Calculated properties

Formula & Space group & System & expt. & Functional & Remark & Result \\
\hline
Cd3Mn2Te5 (cadmium manganese telluride) & Cm, monoclinic & tellurium-site bismuth (BiTe) (site 3 of 5), on 1 of 15 sublattice sites & - & RPBE & - & total spin magnetic moment of the cell 29 μ_B; maximum spin magnetic moment on a single atom 4.244 μ_B \\
scheelite-type YAsO4 & I41/a, tetragonal & yttrium-site hafnium (HfY), on 1 of 4 sublattice sites & - & PBEsol & - & total spin magnetic moment of the cell 1 μ_B; maximum spin magnetic moment on a single atom 0.147 μ_B \\
BaLa2Cl8 (barium lanthanum chloride) & C2/m, monoclinic & (100)-oriented surface, d_slab = 12.6 Å & - & PBEsol & - & VBM depth below vacuum 7.5 eV \\
S1 Te1 Ti1 & P3m1, trigonal & sheet, 3L & - & PBE+D3(BJ) & - & average nearest-neighbor distance 2.523 Å; geometric thickness (center to center of the outermost atoms) 15.43 Å; average spacing between adjacent layers 6.131 Å \\
Al5 As5 Ga1 P1 & Pm, monoclinic & - & - & LDA & - & directional harmonic mean hole mass ⟨1/m_h*⟩⁻¹ 0.346 m0 \\
MnCoFe4O8 (manganese cobalt iron oxide) & F-43m, cubic & - & - & rigid-ion Morse (force field) & - & B_0 171 GPa \\
Pb1 S1 Sn1 Te1 & R3m, rhombohedral & (11-20)-oriented surface, d_slab = 8.6 Å & - & PBEsol & - & surface formation energy 0.3 J/m2 \\
As4 Ga3 In3 Sb2 & P1, triclinic & neutral gallium-on-arsenic antisite (GaAs) (site 4 of 4), relative to the pure elements, supercell of 24 atoms & - & PW91 & doubtful: it includes the strain energy of another functional's geometry & formation energy E_f 1.7 eV \\
ordered Ge0.25Si0.75 & C2/m, monoclinic & germanium-site aluminum (AlGe), on 1 of 8 sublattice sites & - & PBEsol & - & substitutional energy 0.8 eV \\
LaYGeI2 & R3m & - & - & LDA & - & calculated electronic band gap 0.2 eV \\
ordered InGa0.5Al0.5Se3 & R3, rhombohedral & - & - & PBE & - & calculated electronic band gap 0.0 eV \\
NbW2MoSe8 & Pmm2 & - & - & rev-vdW-DF2 & - & density of electronic states g(E) within roughly 0.4 eV on either side of the Fermi level 0.271 states/eV per atom \\
CdZn2S3 (cadmium zinc sulfide) & R3, rhombohedral & neutral vacant zinc site (VZn) (site 2 of 2), 24-atom supercell & - & PBE & - & avg. 1NN radial relaxation around the defect (+ outward, − inward) -0.037 Å; maximum atomic displacement in the host lattice 0.146 Å \\
Li4TiO4 & Cmcm & In substituting for Ti, 1 in 4 & - & PBEsol & - & total spin magnetic moment of the cell 1 μ_B; maximum spin magnetic moment on a single atom 0.188 μ_B \\
HfZr3TiN5 & R3m & C substituting for N (site 1 of 5), 20% C & - & r2SCAN & - & density of electronic states g(E) within roughly 0.4 eV on either side of the Fermi level 0.314 states/eV per atom \\
Ag8 O1 S3 & F-43m, cubic & - & - & LDA & - & V/N 23 Å3/atom \\
K2 O3 Si1 & Cmcm, orthorhombic & - & - & PBEsol & doubtful & directional harmonic mean hole mass ⟨1/m_h*⟩⁻¹ 1.580 m0 \\
C1 Hf3 N2 & C2/m, monoclinic & neutral vacant carbon site (VC), 30-atom supercell & - & r2SCAN & - & density of electronic states g(E) within roughly 0.4 eV on either side of the Fermi level 0.260 states/eV per atom \\
ScInAl2O6 (scandium indium aluminum oxide) & R3, rhombohedral & - & - & LDA & - & V/N 10 Å3/atom \\
In2SeS & P-3m1 & sheet, 2 layers & - & PBE+D3(BJ) & - & cleaving energy 0.3 J/m2 \\
ScVAl2Sb2 (scandium vanadium aluminum antimonide) & F222, orthorhombic & - & - & PBEsol & - & calculated electronic band gap 0.0 eV \\
AgAl intermetallic & I41/amd, tetragonal & (001)-oriented surface, d_slab = 8.4 Å & - & PBE & - & surface formation energy 1.0 J/m2 \\
Bi2S3 (bismuth sulfide) & R-3m, rhombohedral & sheet, 3L & - & LDA & - & VBM depth below vacuum 6.3 eV \\
ZnTe & F-43m & (110) surface, 6.4 Å film & ionisation energy 5.76 eV ((110) face) & LDA & - & VBM depth below vacuum 5.3 eV \\
CaZrO3 (calcium zirconium oxide) & P3m1, trigonal & (11-20)-oriented surface, d_slab = 3.5 Å & - & HSE06@PBE & - & calculated lowest direct bandgap 5.275 eV \\
hcp Ru & - & (10-10)-oriented surface, d_slab = 9.3 Å & work function 4.6 eV (single crystal, (10-10) face, recommended from several methods) & PBEsol & - & E_vac − E_F 4.9 eV \\
PdTa2S3TeSe2 & - & sheet & - & MACE-MPA-0 (machine-learned potential) & - & mixing energy relative to isostructural PdTa2S3Se3 and PdTa2S3Te3 sheets -8.928 meV per atom \\
NbSnS2 (niobium tin sulfide) & P63/mmc, hexagonal & tin-site manganese (MnSn), on 1 of 8 sublattice sites & - & WC & - & density of electronic states g(E) within roughly 0.4 eV on either side of the Fermi level 0.350 states/eV per atom; spin polarization ratio near the Fermi energy 2.37 %; total spin magnetic moment of the cell 4.219 μ_B; maximum spin magnetic moment on a single atom 4.299 μ_B \\
Rb2KScH6 (rubidium potassium scandium hydride) & Fm-3m, cubic & - & - & PET-MAD-S 1.6 (machine-learned potential) & - & Voigt–Reuss–Hill shear modulus 16.62 GPa; Hill-averaged Young's modulus 39.31 GPa; C11 51.28 GPa; C12 5.32 GPa; C44 13.35 GPa; ν_H 0.182 \\
fully lithiated graphite (LiC6) & - & (10-10)-oriented surface, d_slab = 3.7 Å & - & SevenNet-l3i5 (machine-learned potential) & - & surface formation energy 3.1 J/m2 \\
wurtzite ZnSe & P63mc & (10-10) surface, 3.5 Å film & ZnSe (F-43m): electron affinity 4.09 eV (approximate value) & PBE & - & electron affinity χ 3.5 eV \\
AlTaO4 & I41md & (110) surface, 9.2 Å film & - & HSE06@PBE & - & VBM depth below vacuum 9.2 eV \\